First-principles data

formula & space group & system & functional & cell volume per atom [Å³/atom] & experiment \\
\hline
In$_2$GeSnO$_7$ & Cm, no. 8 & - & PBE & 14.5 & - \\
Zr$_2$PbBaO$_6$ & P4/mmm, no. 123 & - & r2SCAN & 14.6 & - \\
HfZrCN & P3m1 & - & PBE & 12.4 & - \\
Os$_2$LuSi$_2$ & I4/mmm, no. 139 & - & revTPSS & 15.6 & - \\
Cs2NaYCl6 & Fm-3m & - & PET-OMAD-S (machine-learned potential) & 30.3 & volume = 30.97 Å³/atom (diffraction) \\
Sn$_2$Ba$_2$Se$_3$Te$_3$ & Cm, no. 8 & - & LDA & 32.8 & - \\
Hf$_2$SrCaO$_6$ & P4/mmm, no. 123 & - & PET-OMat-S (machine-learned potential) & 14.0 & - \\
LuLaO$_3$ & P3m1, no. 156 & (0001) biaxial strain, ε = +1.5% & PW91 & 15.1 & - \\
GaAlN$_2$ & P3m1, no. 156 & (11$\bar{2}$0) biaxial strain, ε = -3% & BLYP & 11.1 & - \\
KCsNO$_8$I & I$\bar{4}$m2, no. 119 & +1.2% [110] uniaxial strain & PET-MAD-S 1.6 (machine-learned potential) & 18.5 & - \\
V$_4$CP$_2$ & P$\bar{6}$2m, no. 189 & -1.5% [11$\bar{2}$0] uniaxial strain & PET-OMAD-S (machine-learned potential) & 11.4 & - \\
V2HfTa2C5 & Immm & - & PET-OMat-S (machine-learned potential) & 10.7 & - \\
NbHfSr$_2$O$_6$ & P4/mmm, no. 123 & - & PBE & 13.9 & - \\
hexagonal FeYO$_3$ & P6$_3$/mmc, no. 194 & non-spin-polarized & r2SCAN & 11.8 & FeYO3 (Pnma): volume = 11.19 Å³/atom (diffraction) \\
Mg$_3$CdS$_4$ & P3m1, no. 156 & - & PET-MAD-S 1.6 (machine-learned potential) & 23.4 & - \\
MnMg$_3$O$_4$ & Pm$\bar{3}$m, no. 221 & (001) biaxial strain, ε = -2% & rigid-ion Morse (force field) & 9.6 & - \\
WMoO6 & P4/n & - & SevenNet-l3i5 (machine-learned potential) & 14.4 & - \\
TiSi$_2$O$_6$ & C222, no. 21 & - & CHGNet 0.3.0 (machine-learned potential) & 16.1 & - \\
Ru$_3$NbTa$_2$ & P4/mmm, no. 123 & - & r2SCAN & 15.9 & - \\
Ti2MoN3 & P-3m1 & - & PBE & 9.7 & - \\
B20 RuGe & P2$_1$3, no. 198 & - & SCAN & 14.1 & - \\
Pb$_4$Se$_3$Te & C2/m, no. 12 & (100) biaxial strain, ε = +1.5% & PBEsol & 30.0 & - \\
HfO2 & P42/nmc & -1% uniaxial strain along [001] & PBEsol & 10.8 & unstrained HfO2 (P21/c): volume = 11.53 Å³/atom (diffraction) \\
Zn$_4$GeSiO$_8$ & I$\bar{4}$, no. 82 & - & r2SCAN & 11.7 & - \\
WSeTe & P6$_3$mc, no. 186 & (0001) biaxial strain, ε = -2.25% & PBE+D3(BJ) & 21.1 & - \\
La$_2$BeSb$_2$Te & P$\bar{6}$m2, no. 187 & at 1.5 GPa & r2SCAN+SOC & 37.5 & - \\
Zn$_5$Cd$_3$S$_8$ & P3m1, no. 156 & +3% [1$\bar{1}$00] uniaxial strain & r2SCAN & 21.9 & - \\
Pb2CGe & P3m1 & - & LDA & 22.8 & - \\
Al$_5$In$_2$AsSb$_4$P$_2$ & Cm, no. 8 & -0.5% [100] uniaxial strain & PBEsol & 26.7 & - \\
NbLaBa$_2$O$_6$ & Fm$\bar{3}$m, no. 225 & - & PET-OMat-S (machine-learned potential) & 16.9 & NbLaBa2O6 (C2/m): volume = 15.61 Å³/atom (300 K, diffraction) \\
V$_2$Ti$_4$HfN$_7$ & R3m, no. 160 & (0001) biaxial strain, ε = -0.75% & PET-OMat-S (machine-learned potential) & 9.6 & - \\
Al$_6$Co$_2$Pt & P4/mmm, no. 123 & - & EAM (force field) & 17.1 & - \\